Computed values

- NaPdSb in P63/mmc: r2SCAN+SOC (remark: doubtful) density of states within about 0.2 eV of the Fermi energy 0.474 states/eV per atom
- HfIr in P4/mmm, on the lattice of NbIr: mBEEF density of states within about 0.2 eV of the Fermi energy 0.716 states/eV per atom, mean Fermi speed 6.862 10⁵ m/s
- CuZn5 in Cmmm: WC density of states within about 0.2 eV of the Fermi energy 0.288 states/eV per atom
- CaLaIr4As4 in P4/mmm, +4.5% biaxial strain in the (001) plane, other dimensions held: HSE density of states within about 0.2 eV of the Fermi energy 0.357 states/eV per atom
- molybdenum phosphide in P-6m2, +1% biaxial strain in the (11-20) plane: PBEsol+SOC density of states within about 0.2 eV of the Fermi energy 0.391 states/eV per atom, mean Fermi speed 6.201 10⁵ m/s, E_strain 4.292 meV per atom, half-trace of the in-plane stress tensor (compression negative) 4.756 GPa
- BaAu5 in P6/mmm: LDA density of states within about 0.2 eV of the Fermi energy 0.475 states/eV per atom
- MnP-type molybdenum monoarsenide: AM05 density of states within about 0.2 eV of the Fermi energy 0.600 states/eV per atom
- Pd7Al3 in C2/m, -0.8% biaxial strain in the (010) plane: GGA-PBEsol density of states within about 0.2 eV of the Fermi energy 0.305 states/eV per atom, E_strain 1.260 meV per atom, half-trace of the in-plane stress tensor (compression negative) -1.784 GPa
- Ba3BiAs4 in Immm: HISS (remark: doubtful) density of states within about 0.2 eV of the Fermi energy 0.194 states/eV per atom
- Ti2FeN in R-3m: PBEsol+SOC density of states within about 0.2 eV of the Fermi energy 0.695 states/eV per atom, maximum local spin moment 1.578 Bohr magnetons, highest atom-resolved orbital moment mL in absolute value 0.068 Bohr magnetons
- Ni7Si in Fm-3m, +2.4% uniaxial strain along [111]: SOGGA density of states within about 0.2 eV of the Fermi energy 1.302 states/eV per atom, spin polarisation of the electronic states near the Fermi level -60.43 %, maximum local spin moment 0.528 Bohr magnetons, E_strain 6.218 meV per atom, uniaxial stress (tension positive) 8.188 GPa
- HfRh2Cu in P4/mmm: GGA-PBEsol density of states within about 0.2 eV of the Fermi energy 0.869 states/eV per atom, mean Fermi speed 2.915 10⁵ m/s, Voigt–Reuss–Hill shear modulus 95.62 GPa, Young's modulus (Voigt–Reuss–Hill average) 250.2 GPa, c11 310.3 GPa, c12 150.3 GPa
- Nb3Te2 in I4/mmm, +1.5% uniaxial strain along [110], other dimensions held: rev-vdW-DF2 density of states within about 0.2 eV of the Fermi energy 0.525 states/eV per atom, E_strain 2.947 meV per atom, uniaxial stress (tension positive) 3.026 GPa
- TiPt3Al5 in Imm2, +1% uniaxial strain along [100]: GGA-PBEsol density of states within about 0.2 eV of the Fermi energy 0.581 states/eV per atom, E_strain 0.737 meV per atom, uniaxial stress (tension positive) 1.477 GPa
- AlB2-type chromium diboride in P6/mmm: HSE density of states within about 0.2 eV of the Fermi energy 0.160 states/eV per atom, spin polarisation of the electronic states near the Fermi level 9.07 %, maximum local spin moment 2.517 Bohr magnetons; vs measured: ordered moment 0.5 μB (hexagonal C32 (AlB2-type), single crystal, for Cr, neutron scattering)
- CaCuAs in I41md: GGA-PBEsol density of states within about 0.2 eV of the Fermi energy 0.304 states/eV per atom, relative energy vs. the P63/mmc polymorph 59.63 meV per atom
- W2CoPtNi2 in P4mm: GGA-PBEsol density of states within about 0.2 eV of the Fermi energy 1.067 states/eV per atom, spin polarisation of the electronic states near the Fermi level -23.53 %, maximum local spin moment 0.968 Bohr magnetons, orbital magnetic moment of the most magnetic element 0.040 Bohr magnetons, Voigt–Reuss–Hill shear modulus 106.3 GPa, Young's modulus (Voigt–Reuss–Hill average) 282.5 GPa
- Ga3AlNBi3 in Pmm2: HSE density of states within about 0.2 eV of the Fermi energy 0.365 states/eV per atom
- TaTi2Se4Te2 in P3m1, on the lattice of TaMo2Se4Te2: SCAN+rVV10 (remark: doubtful: the cell isn't fully relaxed) density of states within about 0.2 eV of the Fermi energy 0.652 states/eV per atom
- Ga4NPAs2 in P3m1: HSE density of states within about 0.2 eV of the Fermi energy 0.039 states/eV per atom
- LaCoGe in P4/nmm, -2.25% biaxial strain in the (001) plane, other dimensions held: GGA-PBEsol density of states within about 0.2 eV of the Fermi energy 0.583 states/eV per atom, spin polarisation of the electronic states near the Fermi level 39.24 %, maximum local spin moment 0.345 Bohr magnetons, half-trace of the in-plane stress tensor (compression negative) -4.386 GPa
- ThSi2-type YSi2 in I41/amd, +3.6% biaxial strain in the (001) plane: LDA density of states within about 0.2 eV of the Fermi energy 0.476 states/eV per atom, half-trace of the in-plane stress tensor (compression negative) 1.772 GPa
- B2 PdAl in Pm-3m: GGA-PBEsol density of states within about 0.2 eV of the Fermi energy 0.318 states/eV per atom, mean Fermi speed 9.759 10⁵ m/s, Voigt–Reuss–Hill shear modulus 55.52 GPa, Young's modulus (Voigt–Reuss–Hill average) 150.3 GPa, c11 207.6 GPa, c12 153.2 GPa
- MnPtSi2 in P21: r²SCAN density of states within about 0.2 eV of the Fermi energy 0.317 states/eV per atom, spin polarisation of the electronic states near the Fermi level 16.52 %, maximum local spin moment 1.660 Bohr magnetons